How well do first-principles methods describe MgCrO4 (Cmcm)?

### Volume
| source | value | notes |
|---|---|---|
| HSE06+D3 | 11.72 Å³/atom | calculated |
| LDA | 11.54 Å³/atom | calculated |
| PBE | 12.66 Å³/atom | calculated |
| optPBE-vdW | 12.43 Å³/atom | calculated |
| SCAN | 11.92 Å³/atom | calculated |
| r2SCAN+rVV10 | 11.84 Å³/atom | calculated |
| AM05 | 12.45 Å³/atom | calculated |
| PET-OMAD-S (machine-learned potential) | 12.12 Å³/atom | calculated |
| PBEsol+U | 12.21 Å³/atom | calculated |
| PET-OMat-S (machine-learned potential) | 12.67 Å³/atom | calculated |
| HSE06 | 12.2 Å³/atom | calculated |
| r2SCAN | 12.06 Å³/atom | calculated |
| PBEsol | 12.09 Å³/atom | calculated |
| vdW-DF-cx | 12.29 Å³/atom | calculated |
| experiment | 11.78 Å³/atom | diffraction |